Simulation summary

HSE predicts that Gd₂S₃ (gadolinium(III) sulfide) in Pnma, no. 62 has a calculated E_gap of 1.35 eV. Measurements on Gd2S3 (phase not stated) find a band gap of 2.55 eV.
HSE gives Cs₅Y₆CuSe₁₂ in P2₁/m, no. 11 a calculated E_gap of 2.21 eV.
r²SCAN+rVV10 gives PbS in C2/m a calculated E_gap of 1.38 eV. Measurements on PbS (Fm-3m) find a band gap of 0.41 eV (direct).
r²SCAN predicts that TmV₁₇B₃₆ in Pmmm, no. 47 (remark: 4f levels left out) has a calculated E_gap of 0.00 eV.
HSE gives Sr3LaZnRuO8 in Amm2 a calculated E_gap of 2.59 eV.
HSE gives KCrP in P4/nmm, no. 129 a calculated E_gap of 0.00 eV.
HSE predicts that ZnBe₃Se₄ in I4̄2m, no. 121 has a calculated E_gap of 3.52 eV.
r²SCAN gives Ti2Ta2SiB6 in P-6m2 a calculated E_gap of 0.00 eV.
G0W0 with spin-orbit coupling predicts that Si₂Te₃I₂ in P4̄, no. 81 has a calculated E_gap of 2.55 eV.
HSE predicts that GdBi₃₀CrSe₄₀S₈ in P1, no. 1 has a calculated E_gap of 1.38 eV.
r²SCAN+rVV10 predicts that Zn3SeO6 in R-3 has a calculated E_gap of 1.67 eV.
r²SCAN predicts that alpha-calcium pentafluoroaluminate has a calculated E_gap of 8.21 eV.
HSE predicts that cubic LaAlO3 in Pm-3m has a calculated E_gap of 4.88 eV. In the lab, LaAlO3 (R-3c) shows a band gap of 5.6 eV (single crystal, optical measurement).
r²SCAN predicts that Ag₃Ga₃Te₂O₁₂ in Ia3̄d, no. 230 has a calculated E_gap of 0.51 eV.
r²SCAN predicts that IrPt₅ZnAl in P4/mmm, no. 123 has a calculated E_gap of 0.00 eV.
HSE gives w-boron nitride a calculated E_gap of 6.52 eV. As measured, BN (phase not stated) has a band gap of 5.9 eV (298 K).
HSE gives CaMg₂Cl₆ in P3̄1m, no. 162 a calculated E_gap of 6.82 eV.
DD-RSH-CAM with spin-orbit coupling gives K₂PdTe₂ in Immm, no. 71 a calculated E_gap of 1.10 eV.
r²SCAN predicts that Li₂Sr₃GeSe₂ in P3̄m1, no. 164 has a calculated E_gap of 0.00 eV.
r²SCAN+rVV10 predicts that Si₄O₇Te in Cm, no. 8 has a calculated E_gap of 3.89 eV.
HSE gives K₂NaAs in Cmcm, no. 63 a calculated E_gap of 0.65 eV.
B3LYP gives Cu16Zn8ThGe7S32 in Cm a calculated E_gap of 1.55 eV.
r²SCAN+rVV10 gives Si₂OCl₆ in P2₁/c, no. 14 a calculated E_gap of 6.32 eV.
r²SCAN gives K₂Na₁₃ in P4₂/mnm, no. 136 a calculated E_gap of 0.00 eV.
HSE predicts that BaNiO2 in Cmcm has a calculated E_gap of 2.62 eV.
HSE predicts that BCN in Cc, no. 9 has a calculated E_gap of 1.83 eV.
HSE gives Cs₂Ge₂SiO₇ in Cc, no. 9 a calculated E_gap of 4.81 eV.
HSE predicts that TlSc(AsO4)2 in I-4m2 has a calculated E_gap of 3.66 eV.
r²SCAN+rVV10 gives Ga₅Se₇ in R3̄, no. 148 a calculated E_gap of 0.00 eV.
HSE gives KBa₃Sb₂BO₃ in P6̄m2, no. 187 a calculated E_gap of 1.14 eV.
r²SCAN predicts that Pd₅Se₄ in P4₂/m, no. 84 has a calculated E_gap of 0.00 eV.
HSE gives Ge₂O₃ in R3̄c, no. 167 a calculated E_gap of 3.59 eV.